Calculated properties

- rock-salt stannous sulfide: DFT-PBEsol volume 23.6 Å³ per atom; vs lab value: volume 24.39 Å³/atom (diffraction)
- FeOCl (iron(III) oxychloride) (#59): rev-vdW-DF2 (remark: not the ground state) volume 15.7 Å³ per atom; vs lab value: volume 16.47 Å³/atom (diffraction)
- Cs$_2$TiBrICl$_4$ (#107): PET-OMat-S (machine-learned potential) volume 36.4 Å³ per atom
- LaSbTe (#129): PET-OMat-S (machine-learned potential) volume 31.4 Å³ per atom
- LaScSb$_2$O$_6$ (#160): DFT (LDA) volume 17.1 Å³ per atom
- YNi2Ge2 (I4/mmm): DFT (r2SCAN) volume 15.9 Å³ per atom
- CaMgF$_4$ (#123): PW91 volume 12.0 Å³ per atom
- Al4In2PAs5 (Pm): DFT (r2SCAN) volume 24.1 Å³ per atom